Simulation summary

tetragonal Rh₅Co₃ (space group P4/mmm), at the lattice parameters of Co₃Pt₅ | PBEsol+DMFT | calculated electronic band gap 0.00 eV
tetragonal HfRb₄Se₄ (space group I4̄2m) | GW (G0W0@r2SCAN) | calculated electronic band gap 4.01 eV
triclinic BiCdAsO₅ (space group P1̄), ε_biax = -3% in the (001) plane | HSE06 | calculated electronic band gap 4.34 eV
orthorhombic Ag₄CaSrGe₂S₈ (space group P222) | HSE06 | calculated electronic band gap 1.33 eV
Mn3Ga2Si (space group Cmmm), on the lattice of Mn3Al2Si | LDA | calculated electronic band gap 0.00 eV
rhombohedral Ge₆SnTe₈ (space group R3̄), strained +2.25% in shear between [112̄0] and [0001] | HSE06 | calculated electronic band gap 0.22 eV
triclinic Co₂Gd₂B₃C (space group P1), at p = 1.5 GPa | HSE06 | calculated electronic band gap 0.00 eV
CaPtGe2 (space group R-3m) | HSE06 | calculated electronic band gap 0.00 eV
tetragonal BiNbSc (space group I4/mmm), at the lattice parameters of ScZrBi | MS2 | calculated electronic band gap 0.00 eV
cubic CmPd₃ (space group Pm3̄m) | HSE12s | calculated electronic band gap 0.00 eV
Ti₃C₂Si MAX phase | rSCAN | calculated electronic band gap 0.00 eV [observed: band gap = 0 eV (a metal, no gap)]
C4H4N8 (space group P21/c), at 0.5 GPa | rVV10 | calculated electronic band gap 2.15 eV
orthorhombic CoZrSi (space group Pnma), (010) in-plane biaxial strain of +2.4%, no out-of-plane cell relaxation | HSE06 | calculated electronic band gap 0.00 eV
hexagonal cadmium monoxide (space group P6₃/mmc) | r2SCAN+SOC | calculated electronic band gap 0.00 eV [observed: CdO (Fm-3m): optical gap = 2.3 eV]
trigonal Al₂Au₃PdCa₂ (space group P3m1) | HSEsol+SOC | calculated electronic band gap 0.00 eV
rhombohedral Rh₃Li₂NaS₆ (space group R3̄), +1.6% [0001] uniaxial strain | GLLB-SC | calculated electronic band gap 1.86 eV
tetragonal Ir₄NbMg₃ (space group P4/mmm) | PBEsol+DMFT | calculated electronic band gap 0.00 eV
monoclinic Sc₃S₄ (space group C2/m) | r2SCAN | calculated electronic band gap 0.00 eV
monoclinic titanium trisulphide (space group P2₁/m) | r2SCAN | calculated electronic band gap 0.49 eV [observed: band gap = 1.3 eV]
MgHg3S2Se2 (space group R3m), on the lattice of MgCd3S2Se2 | HSE06 | calculated electronic band gap 0.48 eV
tetragonal Bi₄Pt₄Ti₃ (space group I4̄2m), ε_biax = +2% in the (100) plane | evGW0@r2SCAN | calculated electronic band gap 0.54 eV
TaNb2N3 (space group Immm), at 6 GPa | PBEsol | calculated electronic band gap 0.00 eV
tetragonal TlLiNaPO₄ (space group I4̄) | DSH | calculated electronic band gap 6.02 eV
cubic AgPt₄Eu (space group F4̄3m) | HISS (remark: not the ground state) | calculated electronic band gap 0.00 eV
monoclinic LuHO₂ (space group P2₁/m) | HSE06 | calculated electronic band gap 5.60 eV
trigonal ZnHg₂SeTe₂ (space group P3m1), at p = 2 GPa | r2SCAN | calculated electronic band gap 0.00 eV
hexagonal Cu₆SbSn (space group P6̄m2) | HISS | calculated electronic band gap 0.00 eV
1T-TiSe2 (space group P-3m1), +1.5% uniaxial strain along [11-20] | HSE06+D3(BJ) | calculated electronic band gap 0.00 eV [observed: unstrained TiSe2 (1T, normal state (1x1x1), P-3m1): band gap = 0.08 eV (300 K, ARPES)]
Co4AuSn5 (space group P4/mmm), on the lattice of Co4AuGa5 | PBEsol+DMFT | calculated electronic band gap 0.00 eV
CsHBr2 (space group I4/mcm) | DD-RSH-CAM | calculated electronic band gap 7.44 eV
rhombohedral Ga₂Ti₅N₃ (space group R3̄m), at p = 4 GPa | PBEsol | calculated electronic band gap 0.00 eV
rhombohedral MoBaF₆ (space group R3̄) | PBEsol | calculated electronic band gap 0.00 eV